Calculated properties

r2SCAN+D3(BJ)-ATM predicts that RbLiMoO4 (I-4) has an average volume per atom of 18.1 A^3/atom.
HSE06 predicts that RuCuP (F-43m) has a heat of formation of -0.30 eV per atom.
SevenNet-0 (machine-learned potential) gives GdCoSi (P4/nmm) a lowest zone-center optical phonon frequency (negative if imaginary) of 81.23 cm^-1.
HSE06+D3 gives AuS (gold monosulfide) (C2/m) (biaxially strained by -0.75% in the (100) plane) an average volume per atom of 22.5 A^3/atom.
MACE-MPA-0 (machine-learned potential) predicts that Sc2GaAlN4 (I-4) (+0.8% biaxial strain in the (001) plane) has a strain energy of 0.611 meV/atom and a mean in-plane stress σ∥ (positive = tensile) of 0.923 GPa.
PBEsol+DMFT gives TiVMo2N2 (Imm2) a computed VBM–CBM gap of 0.00 eV.
PBEsol gives Ag3UO4 (I4/mmm) an average volume per atom of 14.4 A^3/atom.
LDA predicts that Ti3MoSi2 (Fmm2) (remark: doubtful: it includes the strain energy of another functional's geometry) has a heat of formation of -0.67 eV per atom.
LAK gives CaNi3Al2 (P6/mmm) (pressure: 2 GPa) an average volume per atom of 15.1 A^3/atom.
PET-MAD-S 1.6+D3(BJ) (machine-learned potential) predicts that ZnHg3Se4 (I-42m) (remark: without LO-TO splitting) has a highest Γ-point phonon frequency of 205 cm^-1.
r2SCAN+rVV10 predicts that SnSH2 (Cm) (remark: doubtful: it relaxed to a cell whose proportions differ from the given one's by over 8%) has a lowest zone-center optical phonon frequency (negative if imaginary) of 66.45 cm^-1.
PBEsol predicts that W3Nb2MoRu3Ni3 (P-1) has a computed VBM–CBM gap of 0.00 eV.
vdW-DF-cx gives AgCl3 (R-3m) (remark: doubtful: it relaxed to a cell whose proportions differ from the given one's by over 8%) a lowest zone-center optical phonon frequency (negative if imaginary) of 85.18 cm^-1.
PET-OMat-S (machine-learned potential) gives Mg2B (P-3m1) an average volume per atom of 15.9 A^3/atom.
r2SCAN gives BeTe (beryllium telluride) (P4_2/mnm) (pressure: 2 GPa) a cell parameter a of 6.800 angstrom, a lattice parameter c of 3.983 angstrom, a theoretical density of 4.927 g/cm^3, a mean distance to the closest neighbouring atom of 2.403 angstrom, a min. Te–1NN distance of 2.403 angstrom and a maximum first-shell Te–neighbour separation r_max of 2.454 angstrom. Measurements on BeTe (zincblende, F-43m) at ambient pressure find a density of 5.09 g/cm³ (calculated (X-ray) density).
SevenNet-l3i5 (machine-learned potential) predicts that Sn2CSi (P-6m2) has an average volume per atom of 21.5 A^3/atom.
PET-OMat-S (machine-learned potential) gives Bi4SeTe5 (C2/m) a lowest zone-center optical phonon frequency (negative if imaginary) of -31.14 cm^-1.
r2SCAN gives Pb3CdTe4 (C2/m) a cell parameter a of 15.04 angstrom, a b lattice parameter of 4.541 angstrom, a lattice parameter c of 7.876 angstrom, a theoretical density of 7.798 g/cm^3, a mean distance to the closest neighbouring atom of 3.144 angstrom and a lattice angle β of the conventional cell of 99.86 °.
HSE06 predicts that Rb3La3S3Te2Se (Cm) has a heat of formation of -1.92 eV per atom.
HSE06 predicts that Rh4As4SO3 (Cm) has a heat of formation of -0.87 eV per atom.
HSE06 gives Ga3PAsSb (Cm) a computed minimum direct band gap of 0.420 eV and a direction-averaged hole mass mh (harmonic mean) of 0.135 m_0.
LDA predicts that Tl2BaSn2Te4 (C2/m) (remark: doubtful) has an electron effective mass of 0.23 m_0.
HSE06 gives SrTiN2 (P4/nmm) a computed minimum direct band gap of 1.901 eV. When SrTiN2 (P4/nmm) is measured, the band gap is 1.63 eV (polycrystal, optical absorption edge).
PET-MAD-S 1.6 (machine-learned potential) predicts that La2RhAu (R3m) has a VRH shear modulus G of 13.43 GPa, an E_Hill of 37.51 GPa, a C11 of 71.89 GPa, a C12 of 55.96 GPa, a C13 of 49.46 GPa and a C33 of 89.18 GPa.